- B32 LiGa: DFT (PBE) (remark: doubtful) near-Fermi-level density of states (DOS, window half-width ≈ 0.2 eV) 0.148 states/eV per atom
- SrCa2NSb (P4/mmm): PET-OMAD-S (machine-learned potential) shear modulus (VRH average) 47.84 GPa, modulus of elasticity (Hill average) 111.5 GPa, ω_max(Γ) of the simulation cell 316.0 1/cm, Poisson's ratio (Voigt–Reuss–Hill average) 0.165, polycrystalline longitudinal elastic wave velocity vl 5.306 km/s, transverse acoustic velocity vT in polycrystalline form 3.361 km/s
- Nb3ZrN4 (P-6m2), at the lattice parameters of Hf3ZrN4: DFT (PBEsol) average nearest-neighbor distance 2.243 angstrom, avg. NN distance at the Nb site (6 neighbors) 2.247 angstrom
- Al3NP2 (P3m1), -1.6% isotropic strain within the (11-20) plane: PBEsol+D3(BJ) average volume per atom 16.3 Å^3/atom
- OsSe2 (Pa-3): PET-OMAD-S (machine-learned potential) average volume per atom 17.4 Å^3/atom [experiment: volume = 17.52 Å³/atom (diffraction)]
- zinc-blende beryllium sulfide (F-43m): DFT (PBEsol) shear modulus (VRH average) 66.04 GPa, modulus of elasticity (Hill average) 161.4 GPa, elastic modulus C11 159.8 GPa, elastic modulus C12 65.49 GPa, elastic modulus C44 82.80 GPa, ω_max(Γ) of the simulation cell 662.1 1/cm
- zinc-blende magnesium selenide: DFT (LDA) (remark: doubtful: it includes the strain energy of another functional's geometry) energy relative to the rock-salt phase 57.58 meV/atom
- Ni3Si (Pm-3m), +1.6% uniaxial strain along [111], other dimensions held: GFN1-xTB (tight binding) energy difference ΔE with respect to the unstrained lattice 1.495 meV/atom, applied uniaxial stress (σ > 0 for tension) 1.128 GPa
- indium fluoride (InF3) (R-3c): PET-OMAD-S (machine-learned potential) average volume per atom 15.3 Å^3/atom [experiment: volume = 15.19 Å³/atom (diffraction)]
- Ca2PBr (R-3m): DFT (PBEsol) hole effective mass mh* harmonically averaged over directions 0.665 mₑ, shear modulus (VRH average) 23.64 GPa, modulus of elasticity (Hill average) 58.78 GPa, elastic modulus C11 78.87 GPa, elastic modulus C12 23.09 GPa
- Cu3AgO2 (R-3m): DFT (PBEsol) ρ_calc 6.643 g/cc, average nearest-neighbor distance 1.887 angstrom, mean Cu–neighbor distance (2 nearest neighbors) 1.826 angstrom, mean Ag–neighbor distance (2 nearest neighbors) 2.192 angstrom
- ordered Sc0.5In0.5N (P3m1): DFT (PBE) average electron effective mass 0.20 mₑ